Computed values

Pb2GaNbO6 in Amm2, orthorhombic was studied in PBEsol, where its volume per atom equals 12.7 A^3/atom.

Within MACE-MPA-0 (machine-learned potential), FePtSb in P-62m (at 2 GPa) is found to have a volume per atom of 16.9 A^3/atom.

Experiment gives ZrSiO4 (I41/amd) a volume of 10.94 Å³/atom (diffraction). ZrSiO4 in R-3m, rhombohedral was studied in PBE, where its volume per atom equals 9.7 A^3/atom.

Within LDA, InNa3Se2 in Pmmm is found to have a volume per atom of 29.5 A^3/atom.